Task: estimate the WC result for Ta2O5 in Cmmm.
Answer: volume 13.8 Å³/atom
In experiments on Ta2O5 (Pmmm), the volume is 12.73 Å³/atom (diffraction).

Task: estimate the PBEsol result for beta-tridymite SiO<sub>2</sub> in P6<sub>3</sub>/mmc, No. 194 (biaxial ε<sub>∥</sub> = +2%, (0001) plane).
Answer: volume 17.6 Å³/atom
As measured, unstrained SiO2 (P63/mmc) has a volume of 15.23 Å³/atom (diffraction).

Q: What does LDA give for CoNi<sub>3</sub>Si<sub>8</sub> in P4/mmm, No. 123?
A: The volume is 12.5 Å³/atom.

Q: What does r²SCAN give for Cd<sub>3</sub>BiNAs<sub>2</sub> in P-6m2, No. 187 (under an applied pressure of 4.5 GPa)?
A: The volume is 24.8 Å³/atom.

Task: estimate the PET-MAD-S 1.6 (machine-learned potential) result for TiZrGe in Cmcm, No. 63 (biaxial ε<sub>∥</sub> = -1.2%, (001) plane).
Answer: volume 18.2 Å³/atom

Q: What does PBEsol give for ordered Hf<sub>0.25</sub>Zr<sub>0.75</sub>O<sub>2</sub> in P-42m, No. 111?
A: The volume is 11.0 Å³/atom.

Task: estimate the PET-OMat-S (machine-learned potential) result for Hf<sub>3</sub>WO<sub>8</sub> in Amm2, No. 38.
Answer: volume 11.0 Å³/atom

Q: What does PBEsol give for AlBP<sub>2</sub> in P3m1, No. 156 (biaxial ε<sub>∥</sub> = -2%, (0001) plane)?
A: The volume is 15.2 Å³/atom.

Task: estimate the CHGNet 0.3.0 (machine-learned potential) result for ordered Si<sub>2.5</sub>Ge<sub>0.5</sub>N<sub>4</sub> in Cc, No. 9 (biaxial ε<sub>∥</sub> = +2%, (001) plane).
Answer: volume 11.3 Å³/atom

Q: What does PBEsol give for NbRuCo in Imma, No. 74 (biaxial ε<sub>∥</sub> = +2%, (100) plane)?
A: The volume is 14.0 Å³/atom.

Q: What does r²SCAN give for wurtzite ZnSe in P63mc?
A: The volume is 22.8 Å³/atom.
Experimentally, it has a volume of 22.39 Å³/atom (diffraction).

Q: What does PBEsol give for K<sub>5</sub>F<sub>3</sub>Cl<sub>2</sub> in R-3m, No. 166 (under an applied pressure of 3 GPa)?
A: The volume is 20.8 Å³/atom.

Q: What does PBE give for PbHf2SiO8 in P2?
A: The volume is 11.6 Å³/atom.

Q: What does PBEsol give for B2 CoAl in Pm-3m?
A: The volume is 11.2 Å³/atom.

Q: What does PBE give for tetragonal Ba2TiMoO6 in P4/mmm, No. 123 ((001)-plane biaxial strain: -0.5%)?
A: The volume is 13.1 Å³/atom.

Q: What does vdW-DF-cx give for LiCl in P63mc?
A: The volume is 21.4 Å³/atom.
Measurements on LiCl (Fm-3m) find a volume of 17.00 Å³/atom (diffraction).